DFT results

r²SCAN run on L10 iron platinum (P4/mmm) finished: density of states within about 0.2 eV of the Fermi level = 0.614 states/eV per atom, mean Fermi velocity = 5.367 10⁵ m/s, spin polarisation near the Fermi level = -55.03 %, largest spin moment on one atom = 3.281 μB; vs measured: ordered moment = 2.8 μB (for Fe, by neutron diffraction, on a bulk sample)
r²SCAN run on NiGeN2 (P63/mmc) finished: density of states within about 0.2 eV of the Fermi level = 0.292 states/eV per atom
r²SCAN run on Pt2CuLi (Fm-3m), constrained to the Pt2CuZn lattice finished: density of states within about 0.2 eV of the Fermi level = 0.675 states/eV per atom, mean Fermi velocity = 3.958 10⁵ m/s, Drude plasma energy (mean over directions) = 5.742 eV, resistivity times mean free path, ρλ (mean over directions) = 8.975 10⁻¹⁶ Ω m²
r²SCAN run on Ag3Zn (I4/mmm) finished: density of states within about 0.2 eV of the Fermi level = 0.262 states/eV per atom, mean Fermi velocity = 14.01 10⁵ m/s
vdW-DF-cx run on Mn2RhB2 (Cmmm), under +1.5% shear between [010] and [001] finished: density of states within about 0.2 eV of the Fermi level = 0.684 states/eV per atom, spin polarisation near the Fermi level = -11.78 %, largest spin moment on one atom = 2.551 μB
HSE12s run on 3R-niobium(IV) sulfide finished: density of states within about 0.2 eV of the Fermi level = 0.791 states/eV per atom, mean Fermi velocity = 2.563 10⁵ m/s
r²SCAN run on HfAgZn4 (P4/mmm) finished: density of states within about 0.2 eV of the Fermi level = 0.334 states/eV per atom, Drude plasma energy (mean over directions) = 5.764 eV, Drude plasma energy (in the basal plane) = 6.385 eV, Drude plasma energy (along c) = 4.257 eV, resistivity times mean free path, ρλ (mean over directions) = 12.05 10⁻¹⁶ Ω m², resistivity times mean free path, ρλ (in the basal plane) = 9.829 10⁻¹⁶ Ω m²
LAK run on Ta2NbAsP2 (Amm2), -3% uniaxial strain along [001], other dimensions held finished: density of states within about 0.2 eV of the Fermi level = 0.139 states/eV per atom
HSE run on Y2Ni2Te (P-6m2), biaxial ε∥ = -2%, (0001) plane finished: density of states within about 0.2 eV of the Fermi level = 0.737 states/eV per atom, energy relative to the unstrained cell = 5.210 meV/atom, mean in-plane stress, positive in tension = -1.859 GPa
PBEsol+SOC run on LiTlMoF6 (P312) finished: density of states within about 0.2 eV of the Fermi level = 0.759 states/eV per atom, largest spin moment on one atom = 1.669 μB, largest orbital moment on one atom, in size = 0.268 μB
rSCAN run on Pt2SSe3 (Cm), at 4 GPa finished: density of states within about 0.2 eV of the Fermi level = 0.182 states/eV per atom
GGA-PBEsol run on Hf2V3Pt (R-3m) finished: density of states within about 0.2 eV of the Fermi level = 0.807 states/eV per atom
r²SCAN run on V4ReMo3 (Fmmm) finished: density of states within about 0.2 eV of the Fermi level = 0.644 states/eV per atom
DFT-LDA run on Ta3Mn2 (R-3m) finished: density of states within about 0.2 eV of the Fermi level = 0.621 states/eV per atom
PBEsol+SOC run on Co4NiAu (P4/mmm) finished: density of states within about 0.2 eV of the Fermi level = 1.021 states/eV per atom, largest spin moment on one atom = 1.651 μB, largest orbital moment on one atom, in size = 0.063 μB
HSE12s run on TaCr2SiC4 (P3m1), at 4.5 GPa finished: density of states within about 0.2 eV of the Fermi level = 0.125 states/eV per atom, spin polarisation near the Fermi level = 81.50 %, largest spin moment on one atom = 2.564 μB
r²SCAN run on molybdenum diphosphide (MoP2) (C2/m), 12 GPa finished: density of states within about 0.2 eV of the Fermi level = 0.181 states/eV per atom
PBEsol+D3(BJ) run on CaCuP (P63/mmc) (remark: doubtful: the average over energy may be far from the value at the Fermi level itself, and can even change the other way) finished: density of states within about 0.2 eV of the Fermi level = 0.157 states/eV per atom
GGA-PBEsol run on CaCuSb (P63/mmc) finished: density of states within about 0.2 eV of the Fermi level = 0.168 states/eV per atom
N12-SX run on VGa (Cmmm) finished: density of states within about 0.2 eV of the Fermi level = 0.357 states/eV per atom, mean Fermi velocity = 6.720 10⁵ m/s
HSE run on Ge5C3 (Cm) finished: density of states within about 0.2 eV of the Fermi level = 0.097 states/eV per atom
r²SCAN run on Sc2FePd (P4/mmm) finished: density of states within about 0.2 eV of the Fermi level = 0.235 states/eV per atom, mean Fermi velocity = 5.804 10⁵ m/s
rMS-RPBEl run on RhAuSn2 (P-3m1) finished: density of states within about 0.2 eV of the Fermi level = 0.422 states/eV per atom
GGA-PBEsol run on RuCu3Al2 (Cmmm), constrained to the NiCu3Al2 lattice finished: density of states within about 0.2 eV of the Fermi level = 0.445 states/eV per atom
GGA-PBEsol run on YAg4In (F-43m) (remark: doubtful: the average over energy may be far from the value at the Fermi level itself, and can even change the other way) finished: density of states within about 0.2 eV of the Fermi level = 0.135 states/eV per atom
DFT-LDA run on HfZr3Zn2 (P4mm), on the lattice of HfZr3Cu2 finished: density of states within about 0.2 eV of the Fermi level = 1.036 states/eV per atom
GGA-PBEsol run on Ta2MoSi (P42/mmc) finished: density of states within about 0.2 eV of the Fermi level = 0.450 states/eV per atom, shear modulus (Hill average) = 125.2 GPa, Young's modulus (Hill average) = 318.1 GPa, elastic constant C11 = 432.9 GPa, elastic constant C12 = 129.5 GPa, elastic constant C13 = 125.6 GPa
DFT-LDA run on NbRu2Al (Fm-3m) finished: density of states within about 0.2 eV of the Fermi level = 0.090 states/eV per atom
r2SCAN+rVV10 run on HfPtPdAu (I-4m2), constrained to the HfPtPdCu lattice finished: density of states within about 0.2 eV of the Fermi level = 0.259 states/eV per atom, mean Fermi velocity = 7.234 10⁵ m/s
HISS run on Pt (Fm-3m) finished: density of states within about 0.2 eV of the Fermi level = 1.336 states/eV per atom, mean Fermi velocity = 5.248 10⁵ m/s
r²SCAN run on MgCdAg2 (Fm-3m) finished: density of states within about 0.2 eV of the Fermi level = 0.253 states/eV per atom, mean Fermi velocity = 14.26 10⁵ m/s, Drude plasma energy (mean over directions) = 8.737 eV, resistivity times mean free path, ρλ (mean over directions) = 9.389 10⁻¹⁶ Ω m²
LDA+SOC run on ZrTiTe4 (P2/m), (100) in-plane biaxial strain of +2.4%, no out-of-plane cell relaxation finished: density of states within about 0.2 eV of the Fermi level = 0.444 states/eV per atom